orthorhombic MgSiN2 (Pna21): theory against experiment

Thermal expansion at 300 K
- measured: 3.82 10⁻⁶/K (polycrystal, 300 K)
- calculated, fully quasi-harmonic phonons in HSE06 (with r²SCAN's k-mesh correction): 3.7 10⁻⁶/K
- calculated, first-order quasi-harmonic phonons in HSE06 (with r²SCAN's k-mesh correction): 3.7 10⁻⁶/K
- calculated, DFT (r2SCAN): 4 10⁻⁶/K
- calculated, a learned potential, quasi-harmonic to first order, on a structure that the potential relaxed and DFT didn't: 3.6 10⁻⁶/K

Mean speed of sound
- measured: 6.65 km/s (polycrystal)
- calculated, DFT (r2SCAN): 6.65 km/s

Highest zone-center phonon (calculated without LO-TO splitting)
- measured: 1026 cm⁻¹ (wurtzite-derived orthorhombic, powder, Raman)
- calculated, DFT (PBEsol): 946.2 cm⁻¹
- calculated, r²SCAN+D3(BJ): 978.3 cm⁻¹
- calculated, DFT (PBE): 930.6 cm⁻¹
- calculated, r²SCANh: 981 cm⁻¹
- calculated, PET-OMat-S (machine-learned potential): 932.8 cm⁻¹
- calculated, DFT (r2SCAN): 968.2 cm⁻¹
- calculated, r²SCAN+D4: 974.3 cm⁻¹

Static dielectric constant
- measured: 10 (powder)
- calculated, r²SCANh: 8.2
- calculated, r²SCAN+D4: 8.217
- calculated, DFT (PBE): 8.789
- calculated, r²SCAN+D3(BJ): 8.178
- calculated, DFT (PBEsol): 8.8
- calculated, DFT (r2SCAN): 8.3

Band gap
- measured: 5.6 eV (wurtzite-type superstructure, orthorhombic, powder, X-ray absorption and emission spectroscopy)
- calculated, DFT (LDA): 4.18 eV
- calculated, AK13: 5.68 eV
- calculated, an optimally tuned hybrid: 6.39 eV
- calculated, evGW0: 6.48 eV
- calculated, DFT (PBE): 3.99 eV
- calculated, rSCAN: 4.61 eV
- calculated, DFT (PBEsol): 4.06 eV
- calculated, mBJ: 5.49 eV
- calculated, GW (G0W0@r²SCAN): 6.28 eV
- calculated, PBEsol+D3(BJ): 3.89 eV
- calculated, DFT (r2SCAN): 4.76 eV
- calculated, hybrid DFT (HSE06): 5.55 eV
- calculated, r²SCANh: 5.50 eV
- calculated, TPSS: 3.99 eV

Density
- measured: 3.12 g/cm³ (X-ray density, X-ray powder diffraction)
- measured: 3140 kg/m³, or 3.14 g/cm³ (ceramic, 300 K)
- calculated, DFT (PBEsol): 3.132 g/cm³
- calculated, hybrid DFT (HSE06): 3.16 g/cm³
- calculated, r²SCAN+rVV10: 3.16 g/cm³
- calculated, DFT (r2SCAN): 3.15 g/cm³
- calculated, derived from the RPA on the volume (on r²SCAN's orbitals): 3.138 g/cm³
- calculated, DFT (LDA): 3.197 g/cm³
- calculated, DFT (PBE): 3.081 g/cm³
- calculated, r²SCANh: 3.17 g/cm³